* CrPt9Au2 in P4/mmm: GGA-PBEsol (remark: doubtful) density of states within about 0.4 eV of the Fermi energy 1.137 states/eV per atom, maximum atom-resolved spin moment 2.342 Bohr magnetons
* Ca2FeO3Cl in P4/nmm, +2% biaxial strain in the (001) plane, other dimensions held: GGA-PBEsol density of states within about 0.4 eV of the Fermi energy 0.384 states/eV per atom, electron spin polarization in an energy window around EF -69.29 %, maximum atom-resolved spin moment 3.433 Bohr magnetons, energy difference ΔE with respect to the unstrained lattice 7.533 meV per atom, ⟨σ∥⟩ (tension positive) 4.678 GPa [experimental value: Ca2FeO3Cl (P4/nmm): ordered moment 3.89 μB (for Fe, at 4 K, by neutron diffraction, on a powder)]
* TaNbS4 in P-3m1, +1% biaxial strain in the (0001) plane: r²SCAN density of states within about 0.4 eV of the Fermi energy 0.665 states/eV per atom
* WCu12 in Im-3: GGA-PBEsol density of states within about 0.4 eV of the Fermi energy 0.528 states/eV per atom
* MgHf2Ni4Al in P312: GGA-PBEsol density of states within about 0.4 eV of the Fermi energy 0.634 states/eV per atom, configurational energy (P-3m1 ordering taken as zero) -1.865 meV per atom
* IrPd2 in Pnma: r²SCAN density of states within about 0.4 eV of the Fermi energy 1.383 states/eV per atom
* Al2Ga2N2PAs in Pm: TPSS density of states within about 0.4 eV of the Fermi energy 0.091 states/eV per atom
* CoNiAgSb4 in C2/m, +1% biaxial strain in the (010) plane: r2SCAN+SOC density of states within about 0.4 eV of the Fermi energy 0.519 states/eV per atom
* Y4GeBiSe2 in Cmmm: GAM density of states within about 0.4 eV of the Fermi energy 0.333 states/eV per atom
* Gd2Ni8SiGe in Immm: r²SCAN density of states within about 0.4 eV of the Fermi energy 0.612 states/eV per atom, electron spin polarization in an energy window around EF 6.34 %, maximum atom-resolved spin moment 7.074 Bohr magnetons
* InAl2B5N8 in P3m1: LDA (VWN) density of states within about 0.4 eV of the Fermi energy 0.189 states/eV per atom
* CaCuAuSn2 in Cm: HSE06 density of states within about 0.4 eV of the Fermi energy 0.312 states/eV per atom
* Ba5Ga5Sn in P-6m2, +3.6% biaxial strain in the (0001) plane, other dimensions held: r2SCAN+D3(BJ) density of states within about 0.4 eV of the Fermi energy 0.373 states/eV per atom, energy difference ΔE with respect to the unstrained lattice 17.22 meV per atom, ⟨σ∥⟩ (tension positive) 1.873 GPa
* Cr3Ge5Se2Te6 in Cm: r²SCAN density of states within about 0.4 eV of the Fermi energy 0.278 states/eV per atom, electron spin polarization in an energy window around EF 92.52 %, maximum atom-resolved spin moment 3.535 Bohr magnetons
* CeNiAlSi3 in Cmcm: HSE06 (remark: doubtful: it relaxed to a cell whose proportions differ from the given one's by over 8%) density of states within about 0.4 eV of the Fermi energy 0.375 states/eV per atom
* Mn3AuN in P-4m2, +3% biaxial strain in the (110) plane: LDA density of states within about 0.4 eV of the Fermi energy 0.950 states/eV per atom, maximum atom-resolved spin moment 3.171 Bohr magnetons
* μ-Nb7Co6: WC density of states within about 0.4 eV of the Fermi energy 1.099 states/eV per atom
* SrNiPdAlSi in Pma2, on the lattice of SrNiPdGaSi: GGA-PBEsol density of states within about 0.4 eV of the Fermi energy 0.621 states/eV per atom
* Fe4PdPtB4 in P4/m, no spin: LDA density of states within about 0.4 eV of the Fermi energy 1.161 states/eV per atom
* CrAu6In in P4/mmm, no spin: r²SCAN density of states within about 0.4 eV of the Fermi energy 0.843 states/eV per atom, ΔE vs. ferromagnetic start 2605 meV per Cr atom
* CrPt5 in Pm: optB86b-vdW density of states within about 0.4 eV of the Fermi energy 1.270 states/eV per atom, maximum atom-resolved spin moment 2.501 Bohr magnetons
* In3AsSb2 in P-3m1, P3m1 order with 17% unlike pairs: PBEsol+D3(BJ) (remark: doubtful: a label or description may not fit the structure that was computed) density of states within about 0.4 eV of the Fermi energy 0.541 states/eV per atom
* PtRhNiAl3 in P4mm: AM05 density of states within about 0.4 eV of the Fermi energy 0.401 states/eV per atom
* Ru2In3Pb in Pmmm: OFR2 density of states within about 0.4 eV of the Fermi energy 0.590 states/eV per atom